| formula | symmetry | case | theory | calculated band-gap energy [eV] | experiment |
|---|---|---|---|---|---|
| wurtzite CdTe | - | - | HSE06@PBE | 1.3 | CdTe (P63mc): band gap 1.47 eV (film, UV-Vis absorption) |
| BiInSeTe$_{2}$ | - | 2D form, double layer, interlayer rotation 180°, Te at the Se top site | SCAN | 0.4 | - |
| AlGaNP | Pm, No. 6 | (1+1) SL | revPBE | 0.0 | - |
| SiC | P$\bar{6}$m2, No. 187 | - | HSE06 | 2.4 | SiC (6H): band gap 3.02 eV (below 5 K) |
| NbWS$_{4}$ | P$\bar{6}$m2, No. 187 | - | r2SCAN | 0.0 | - |
| ZrSnS$_{2}$SeTe | P3m1, No. 156 | (2+2) SL | PBE+D3(BJ) | 0.0 | - |
| ordered Al$_{0.5}$Ga$_{0.5}$B$_{2}$N$_{3}$ | Pm, No. 6 | (1+1) SL | HSE06@PBE | 4.2 | - |
| ordered In$_{0.25}$Ga$_{0.5}$Al$_{0.25}$As | Pm, No. 6 | - | HSE06@PBE | 0.9 | - |
| Hf$_{2}$PtGa | Pmmm, No. 47 | - | PBEsol | 0.0 | - |
| InSe | - | sheet, two layers, turned 180°, Se over a hollow | PBE+D4 | 1.0 | - |
| NbMoNi$_{6}$ | P2$_{1}$/m, No. 11 | (2+2) SL | SCAN | 0.0 | - |
| ordered In$_{0.5}$Ga$_{0.5}$Se$_{0.5}$Te$_{0.5}$ | - | 2D form, double layer, interlayer rotation 180°, Se at the Te top site | PBE0@PBE | 1.4 | - |
| TiNbCrN$_{3}$ | P$\bar{3}$m1, No. 164 | - | HSE06 | 0.0 | - |
| BiSbSe$_{2}$Te | - | 2D form, parallel-stacked bilayer, Se on top of Bi | HSE06 | 1.2 | - |
| WS2 | - | sheet, two layers, turned 180°, S over a hollow | HSE06 | 2.0 | - |
| ordered Mg$_{0.5}$Zn$_{0.5}$S$_{0.5}$Se$_{0.5}$ | Pm, No. 6 | (2+2) SL | HSE06@PBE | 2.9 | - |
| Cd3STe2 | Imm2 | - | HSE06@PBE | 1.3 | - |
| BaZnNF | P4/nmm, No. 129 | - | HSE06@PBE | 2.6 | - |
| smithsonite (ZnCO3) | R-3c | - | HSE06@PBE | 5.9 | - |
| BaCdBiF | P4/nmm | - | HSE06+D3(BJ)-ATM | 0.8 | - |
| TaO2F | P4/mmm | - | B3LYP | 3.3 | TaO2F (Pm-3m): optical gap 4.1 eV (powder, diffuse reflectance) |
| β-La | - | - | PBEsol | 0.0 | band gap 0 eV (fcc, a metal, no gap) |
| SnTiSe$_{4}$ | I$\bar{4}$, No. 82 | - | r2SCAN+rVV10 | 0.8 | - |
| ordered In$_{0.5}$Al$_{0.5}$As | Pmc2$_{1}$, No. 26 | - | r2SCAN | 1.3 | - |
| LaNiC$_{2}$ | Amm2, No. 38 | - | PBE | 0.0 | band gap 0 eV (a metal, no gap) |
| ordered Si$_{0.5}$Ge$_{0.5}$ | Pmma, No. 51 | (2+2) SL | PW91 | 0.4 | Si0.5Ge0.5 (alloy, amorphous): optical gap 1.45 eV (film, hydrogenated a-Si,Ge:H, about 50 at.% Ge, glow discharge, Tauc plot) |
| InTe | - | sheet, two layers, parallel, Te over a hollow | PBE+D3(BJ) | 1.0 | - |
| TiSnO$_{4}$ | I$\bar{4}$m2, No. 119 | (1+1) SL | HSE06 | 3.9 | - |
| Y$_{2}$Ir$_{2}$MgAl | Pmma, No. 51 | (2+2) SL | rev-vdW-DF2 | 0.0 | - |
| MnFeNi$_{2}$Ge$_{2}$ | P$\bar{6}$m2, No. 187 | (2+2) SL | optB86b-vdW | 0.0 | - |
| AlGaN2 | P3m1 | 1 + 1 superlattice | GW (G₀W₀@PBE) | 3.9 | - |
| WSiC2 | P63mc | - | r2SCAN | 0.0 | - |